Calculated properties

compound & symmetry & system & experiment & theory & remark & result \\
\hline
Ag$_3$NbSeTe$_3$ & R3m & - & - & DFT-HSE06 & - & theoretical lowest direct band-gap energy E$_{dir}$ 0.766 eV \\
Mg$_2$SiO$_4$ & Cmc2$_1$ & at 20 GPa & Mg2SiO4 (Pnma) at ambient pressure: optical gap = 8.4 eV (optical absorption and reflectivity) & DFT-PBEsol & - & theoretical lowest direct band-gap energy E$_{dir}$ 5.676 eV \\
Na$_2$OsZnC$_6$N$_6$ & Fm$\bar{3}$m & - & - & DD-r2SCANH & - & theoretical lowest direct band-gap energy E$_{dir}$ 5.714 eV; median photon energy hν for optical transitions 10.38 eV \\
WO$_3$ & P2$_1$/c & +1.2% shear strain between [001] and [010] & unstrained WO3 (monoclinic, P21/c): band gap = 2.8 eV & DFT-PBEsol & doubtful: two programs disagree under PBEsol & theoretical lowest direct band-gap energy E$_{dir}$ 1.684 eV \\
LuSb2O4Cl & P4/mmm & - & - & r2SCANh+SOC & - & theoretical lowest direct band-gap energy E$_{dir}$ 2.449 eV \\
Pb$_3$ZnSTe$_3$ & R3m & - & - & DFT-HSE06 & doubtful: the cell may not be fully relaxed & theoretical lowest direct band-gap energy E$_{dir}$ 0.925 eV \\
CsRbGeBr$_4$ & I4mm & -1% biaxial strain in the (110) plane & - & GW (G0W0 from r2SCAN) & - & theoretical lowest direct band-gap energy E$_{dir}$ 2.211 eV \\
Ca2Ta2O7 & C2/m & - & - & HISS & - & theoretical lowest direct band-gap energy E$_{dir}$ 7.287 eV \\
Al$_3$TaO$_7$ & C222$_1$ & - & - & DFT-HSE06 & - & theoretical lowest direct band-gap energy E$_{dir}$ 4.572 eV \\
ordered Mg$_{0.2}$Zn$_{0.8}$S$_{0.6}$Te$_{0.4}$ & I$\bar{4}$m2 & on the lattice of MgCd4S3Te2 & - & rSCAN & - & theoretical lowest direct band-gap energy E$_{dir}$ 1.214 eV \\
Pt2P3N & P21 & - & - & TASK & - & theoretical lowest direct band-gap energy E$_{dir}$ 0.985 eV \\
Al$_6$P$_5$As & C222 & - & - & DD-RSH-CAM & - & theoretical lowest direct band-gap energy E$_{dir}$ 2.303 eV \\
NiCrF$_6$ & R$\bar{3}$ & - & - & PBEsol0 & - & theoretical lowest direct band-gap energy E$_{dir}$ 3.471 eV; largest atomic spin magnetic moment 1.891 Bohr magnetons \\
ScGaZnO4 & R3m & +0.75% biaxial strain in the (0001) plane & - & HISS & - & theoretical lowest direct band-gap energy E$_{dir}$ 5.160 eV \\
InGaAl2N4 & Amm2 & - & - & DFT-HSE06 & - & theoretical lowest direct band-gap energy E$_{dir}$ 2.900 eV \\
LiBiSSe & R3m & - & - & evGW@r2SCAN & - & theoretical lowest direct band-gap energy E$_{dir}$ 2.006 eV \\